{"formula": "PtV₂Te₆ (platinum vanadium telluride)", "sg": "C2/m", "xc": "r2SCAN+D3(BJ)", "V/N [Å^3/atom]": 24.7}
{"formula": "C₇H₃ClN₂O₂", "sg": "P1̄", "case": "uniaxially strained by -0.8% along [010]", "xc": "rVV10", "V/N [Å^3/atom]": 12.0, "experiment": "unstrained C7H3ClN2O2 (P-1): volume 12.91 Å³/atom (294 K, diffraction)"}
{"formula": "Pd4Al3Ga3", "sg": "Pm", "case": "Pm order with 50% unlike pairs", "xc": "DFT-PBEsol", "V/N [Å^3/atom]": 15.9}
{"formula": "ordered Sn₀.₂₅Si₀.₇₅C₂", "sg": "P3m1", "xc": "PET-MAD-S 1.6 (machine-learned potential)", "V/N [Å^3/atom]": 9.7}